Calculated properties

compound & space group & case & theory & result & experiment \\
\hline
ordered Mg₀.₇₅Cd₀.₁₂₅Zn₀.₁₂₅S & Cmmm & - & MACE-MPA-0 (machine-learned potential) & E_f -1.19 eV atom⁻¹ & - \\
Nb₂BiSbS₄ & P-3m1 & +1% biaxial strain parallel to (0001) & r²SCAN & V/N 22.0 Å³ per atom & - \\
ordered CdS₀.₅Te₀.₂₅Se₀.₂₅ & Amm2 & - & Stillinger-Weber (force field) & V/N 27.7 Å³ per atom & - \\
Zn₃GeO₄ & R3m & - & rev-vdW-DF2 & V/N 12.6 Å³ per atom & - \\
ordered PbHf₀.₅Ti₀.₅O₃ & Fm-3m & - & r2SCANh & calculated band gap 3.62 eV & - \\
CrTi₂N₃ & P-3m1 & lattice fixed to that of Ti₂MoN₃ & GGA-PBEsol & density of states N(E) averaged over approximately EF ± 0.2 eV 0.523 states/eV per atom; spin polarization P close to the Fermi level 18.75 %; largest local magnetic moment (spin contribution) 2.067 Bohr magnetons & - \\
TaSbO5 & I4mm & - & PET-OMAD-S (machine-learned potential) & V/N 18.5 Å³ per atom & - \\
GaAl3O6 & R3 & - & GGA-PBE & hole effective mass (harmonic mean over directions) 1.786 m_0 & - \\
SiGe3 & P3m1 & -0.75% biaxial strain in the (0001) plane & GFN1-xTB (tight binding) & V/N 23.5 Å³ per atom & - \\
Ni3Pt & P-6m2 & - & GGA-PBE & free-carrier plasma energy in the c direction 5.394 eV; ρ0λ averaged over transport directions 5.289 10⁻¹⁶ Ω m²; bulk resistivity × MFP, basal plane 5.303 10⁻¹⁶ Ω m²; ρ0λ along c 5.260 10⁻¹⁶ Ω m² & - \\
pyrophanite (MnTiO3) & R-3 & - & HSE06 & calculated band gap 3.38 eV & - \\
Pb₂GeSe₃ & P-3m1 & P-3m1-type order, 33% pairs of dissimilar atoms & PET-MAD-S 1.6 (machine-learned potential) & V/N 27.2 Å³ per atom & - \\
AuIn & Cm & - & r²SCAN & V/N 21.5 Å³ per atom & - \\
Al₃AsSb₂ & P3m1 & +1.5% biaxial strain parallel to (11-20) & LDA & strain energy 4.689 meV atom⁻¹; average in-plane normal stress (+ tensile, − compressive) 1.871 GPa & - \\
C40 vanadium disilicide & - & - & r²SCAN & V/N 12.5 Å³ per atom & volume 12.82 Å³/atom (diffraction) \\
BP & F-43m & on the lattice of BAs & GW (G0W0@PBE) & calculated lowest direct bandgap 4.085 eV & BP (F-43m): smallest direct gap 4.25 eV (film, photo- and electroreflectance) \\